We ran PBEsol on SnNa [P4/mmm] and found that its bulk modulus is 33 GPa.
We ran LDA on ZnMgK$_2$F$_6$ [Fm$\bar{3}$m] and found that its volume per atom is 12.2 A^3/atom.
We ran PBEsol on LiRbSe [P4/nmm] and found that its elastic Debye temperature θ$_D$ is 221.2 K.
We ran CHGNet 0.3.0 (machine-learned potential) on Li3Sb [Fm-3m] (+1.6% biaxial strain in the (001) plane, other dimensions held) and found that its E$_{strained}$ − E$_{unstrained}$ is 1.436 meV/atom and its average in-plane stress (tensile positive) is 0.862 GPa.
We ran PBEsol on wurtzite GaN [P63mc] (-1.6% biaxial strain in the (11-20) plane) and found that its volume per atom is 11.1 A^3/atom. In experiments on unstrained GaN (P63mc), the volume is 11.52 Å³/atom (diffraction).
We ran PET-OMat-S (machine-learned potential) on BN [F-43m] (-2.4% uniaxial strain along [110]) and found that its volume per atom is 5.8 A^3/atom. Measurements on unstrained BN (F-43m) find a volume of 5.91 Å³/atom (diffraction).
We ran rev-vdW-DF2 on ordered GeS$_{0.5}$Te$_{0.5}$ [R3m] and found that its c$_{13}$ is 24.26 GPa, its c$_{33}$ is 41.08 GPa, its c$_{44}$ is 33.20 GPa, its ν$_{VRH}$ is 0.244, its speed of sound (longitudinal, polycrystalline) is 3.695 km s⁻¹ and its aggregate shear-wave velocity V$_S$ is 2.149 km s⁻¹.
When Ru4GeSi3 [R3] is calculated with PET-OMAD-S (machine-learned potential), the Voigt–Reuss–Hill shear modulus is 86.12 GPa, the Young's modulus E in the Hill approximation is 224.3 GPa, the c$_{11}$ is 322.8 GPa, the c$_{12}$ is 134.4 GPa, the c$_{13}$ is 113.9 GPa and the c$_{33}$ is 333.5 GPa.